Calculated properties

Crystal	Symmetry	Theory	Formation energy per atom [eV per atom]	measured
orthorhombic TmNiGa₄	Cmcm	DFT-r2SCAN	-0.55	-
orthorhombic Ti₃VO₈	C222	r2SCAN+U	-2.98	-
Ag4SnSe5	P21/c	r2SCAN+rVV10	-0.18	-
HfSe	Fm-3m	DFT-r2SCAN	-0.80	-
rhombohedral Sr₃Sc₄O₉	R3	DFT-r2SCAN	-3.55	-
monoclinic Pb₃(AsO₄)₂	P2₁/c	DFT-r2SCAN	-1.45	formation enthalpy = -1780.2 kJ/mol (298 K)
rhombohedral Ga₂S₃	R3̄m	HSE06+D3	-0.69	Ga2S3 (Cc): formation enthalpy = -122.8 kcal/mol (298 K)
orthorhombic LiSn₂P₃	Cmc2₁	DFT-r2SCAN	-0.22	-
monoclinic CsZr₂Cl₉	P2/c	r2SCAN+rVV10	-2.25	-
Ni3RhSi4	Pm	DFT-r2SCAN	-0.56	-
monoclinic Na₃Sn₄S₈	C2/m	r2SCAN+rVV10	-0.77	-
rhombohedral Ba₂PdZn	R3m	r2SCAN+rVV10	-0.43	-
tetragonal ordered Ta₀.₃₇₅Nb₀.₆₂₅	P4/mmm	DFT-r2SCAN	0.00	-
orthorhombic LiLa₃Ga₁₀	Pmmm	r2SCAN+rVV10	-0.62	-
Fe6AlSn	P4/mmm	DFT-r2SCAN	-0.02	-
fcc Ac	-	DFT-r2SCAN	0.00	-
monoclinic Ba₂Bi₂O₅	P2₁/c	HSE06+D3	-2.02	-
rhombohedral ordered LaTe₀.₂₅S₀.₇₅	R3̄m	DFT-r2SCAN	-2.27	-
Cd2ZnO3	Imm2	DFT-r2SCAN	-1.31	-
tetragonal SrAuSi₃	I4mm	DFT-r2SCAN	-0.38	-
LiBaP	P63/mmc	DFT-r2SCAN	-1.11	-
VSi2	Cmcm	DFT-r2SCAN	-0.28	VSi2 (P6422): formation enthalpy = -112.4 kJ/mol (powder, high-temperature calorimetry)
tetragonal ScZr₂In	I4/mmm	DFT-r2SCAN	-0.30	-
orthorhombic Fe₂CuGe₂	Pmma	DFT-r2SCAN	0.01	-